compound  symmetry  system  functional  remark  result  measured
Y₆ScInN₈  No. 166  -2% biaxial strain in the (10-10) plane  GGA-PBEsol  -  out-of-plane strain ε_⊥ for the (101̄0) orientation 1.165 %  -
ZrWSi₄  No. 12  on the lattice of NbWSi4  GGA-PBE  -  mean nearest-neighbour distance 2.604 Å; average Zr-site bond length (10 nearest neighbors) 2.715 Å  -
Mn₂BiCl  No. 187  -  PBE+U  -  V/N 26.3 Å3/atom  -
TaVO₅  No. 25  +3% shear strain between [010] and [001]  MACE-MPA-0 (machine-learned potential)  -  strain energy per atom 2.088 meV atom⁻¹; shear stress σ_s 1.662 GPa  -
ScGa3O6  P-3m1  on the lattice of ScIn3O6  GGA-PBEsol  doubtful  hole conductivity effective mass (directional harmonic mean) 1.772 m_e  -
ScInAlN3  I4mm  -1% uniaxial strain along [110]  GGA-PBEsol  -  strain energy per atom 0.958 meV atom⁻¹; uniaxial stress (tension positive) -2.771 GPa  -
Be₂RuPt  No. 123  at 8 GPa  GGA-PBE  doubtful; without LO-TO splitting  top zone-centre optical mode 970 1/cm  -
Na2NCl  P-6m2  -  GGA-PBE  -  density of electronic states g(E) within roughly 0.2 eV on either side of the Fermi level 0.277 states/eV per atom  -
SnSi₂CGe₂  No. 156  at 2 GPa  LDA  -  density of electronic states g(E) within roughly 0.2 eV on either side of the Fermi level 0.297 states/eV per atom  -
TiNbRu₄PtAl₃  No. 38  -  r²SCAN  -  V/N 14.4 Å3/atom  -
rock-salt silver chloride  No. 225  -  GGA-PBE  -  V/N 22.1 Å3/atom  volume = 21.33 Å³/atom (diffraction)
ordered Zr₀.₅Ti₀.₅O₂  No. 4  -  SevenNet-0 (machine-learned potential)  -  V/N 11.1 Å3/atom  -
YHfCoNi  No. 26  +1.6% uniaxial strain along [100]  GGA-PBEsol  -  V/N 17.0 Å3/atom  -
Li₂BiGaO₄  No. 164  -  LDA  -  theoretical E_g^dir 2.201 eV  -
In₃GaTeSe₃  No. 156  +2% uniaxial strain along [11-20]  PBE0  -  theoretical E_gap 1.49 eV  -
Er4NiCd  F-43m  -  GGA-PBE  -  formation enthalpy -0.32 eV/atom  -
ZnB₄Ge  No. 47  -  GGA-PBEsol  -  maximum first-shell Zn–neighbour separation r_max 2.489 Å  -
ordered Ga₁.₅Al₀.₅O₃  No. 146  -1.5% biaxial strain in the (0001) plane  MACE-MPA-0 (machine-learned potential)  -  V/N 9.4 Å3/atom  -
CuAgBr₂  No. 160  -3% uniaxial strain along [0001]  GGA-PBEsol  -  a-axis length 4.123 Å; unit-cell parameter c 20.42 Å; mass per unit volume 5.489 g/cm3; mean nearest-neighbour distance 2.481 Å; shortest bond length from Cu to its first coordination sphere 2.428 Å; maximum first-shell Cu–neighbour separation r_max 2.460 Å  -
alpha-quartz-type boron arsenate  -  -  GGA-PBE  -  V/N 10.9 Å3/atom  volume = 10.25 Å³/atom (diffraction)
PZT 50/50  No. 99  -  LDA  -  V/N 13.1 Å3/atom  -
WMo₂ReS₈  No. 187  -  PBE+D3(BJ)  -  formation enthalpy -0.83 eV/atom  -
GeSi₂C₂Sn  No. 44  +1% uniaxial strain along [010]  MACE-MPA-0 (machine-learned potential)  -  strain energy per atom 0.526 meV atom⁻¹; uniaxial stress (tension positive) 1.100 GPa  -
ThHf₂O₆  No. 15  on the lattice of ThTi2O6  GGA-PBEsol  -  average high-frequency dielectric constant 4.904; directionally averaged long-wavelength refractive index 2.215  -
ZrSSe  No. 12  -0.75% uniaxial strain along [010]  PET-OMat-S+D3(BJ) (machine-learned potential)  without LO-TO splitting  top zone-centre optical mode 316 1/cm  -
Sr₂PbSnO₆  No. 225  -  r²SCAN  -  formation enthalpy -2.16 eV/atom  -
CdZnSnO₄  No. 74  +1.6% biaxial strain in the (010) plane  GGA-PBEsol  -  maximum first-shell O–neighbour separation r_max 2.357 Å; out-of-plane strain ε_⊥ for the (010) orientation -1.222 %  -
BaSrHfPbO₆  No. 216  -  GGA-PBE  doubtful: it includes the strain energy of another functional's geometry  formation enthalpy -2.50 eV/atom  -
Zr3Si3N8  C2  -  GGA-PBEsol  -  mass per unit volume 4.735 g/cm3; mean nearest-neighbour distance 1.802 Å; a-axis length 9.277 Å; b lattice parameter 7.362 Å; unit-cell parameter c 6.658 Å; β angle of the conventional unit cell 133.5 degrees  -
Hf4AgCu  C2/m  -  GGA-PBEsol  -  theoretical E_gap 0.00 eV  -
Ag₆SnSb  No. 25  +3% biaxial strain in the (001) plane, other dimensions held  GGA-PBEsol  doubtful  strain energy per atom 20.54 meV atom⁻¹  -
RuNi  No. 166  -  GGA-PBEsol  -  V/N 12.0 Å3/atom  -